| Compound | Symmetry | System | Method | Result | experiment |
|---|---|---|---|---|---|
| Hf2MnFe4Pt | Fd-3m | - | DFT-r2SCAN | ΔHf -0.19 eV atom⁻¹ | - |
| NiO(OH) | P2_1/m | - | r2SCAN+U | largest atom-resolved magnetic moment 1.65 Bohr magnetons; saturation magnetisation μ_0M_s 0.34 T; energy by which FM order is favored over the best competing order 4 meV per magnetic atom | - |
| ordered Rb1.5K0.5S | P4_2/mcm | start: HSE06 | G0W0 from HSE06 | lowest direct QP gap from one-shot GW starting from HSE06 4.22 eV; excess of the smallest direct quasiparticle bandgap over the fundamental one in one-shot GW from HSE06 0.00 eV | - |
| NpRu2Ge2 | I4/mmm | - | DFT-r2SCAN | largest atom-resolved magnetic moment 3.72 Bohr magnetons; saturation magnetisation μ_0M_s 0.00 T; abs(P(EF)) 0.0 %; energy by which FM order is favored over the best competing order -109 meV per magnetic atom | - |
| Na4PdO3 | P-1 | - | DFT-r2SCAN | theoretical band-gap energy 1.56 eV | - |
| K2CuAlP2 | Ibam | - | DFT-r2SCAN | volume 21.7 Å^3/atom | - |
| Ba5SnSbI3 | Cm | - | DFT-HSE06 | theoretical Eg^dir 0.40 eV | - |
| UCoH | Cmcm | NM calculation | DFT-r2SCAN | theoretical density 13.42 g/cm^3; E_coh 4.18 eV atom⁻¹; density of states at the Fermi level 0.921 per eV per atom | - |
| CuCrF6 | P222_1 | - | r2SCAN+U | volume 10.6 Å^3/atom | - |
| Ta2Co3Si | P63/mmc | - | DFT-r2SCAN | theoretical density 12.55 g/cm^3; energy relative to competing phases 11 meV atom⁻¹; E_coh 6.19 eV atom⁻¹; density of states at the Fermi level 0.92 per eV per atom | - |
| NbIr3 | Pm-3m | - | DFT-r2SCAN | compression modulus 339 GPa | - |
| Rb3ScNb2O8 | P-3m1 | - | r2SCAN+rVV10 | theoretical density 4.23 g/cm^3; energy relative to competing phases 22 meV atom⁻¹; E_coh 5.92 eV atom⁻¹ | - |
| Ta3NbB4S2 | P3m1 | - | r2SCAN+rVV10 | volume 13.0 Å^3/atom | - |
| NaEuAsS4 | Ama2 | - | DFT-r2SCAN | energy of the lowest non-altermagnetic order relative to the lowest altermagnetic order -0.9 meV per magnetic atom; mean altermagnetic band splitting 0.000 eV; maximum altermagnetic splitting ΔE_max 0.00 eV; current spin polarization P (maximized over direction) 0.0 % | - |
| Te | I4/mmm | - | DFT-PBE | volume 32.9 Å^3/atom | Te (P3221): volume 33.77 Å³/atom (diffraction) |
| LaRhSi2 | Cmcm | - | DFT-r2SCAN | volume 19.3 Å^3/atom | - |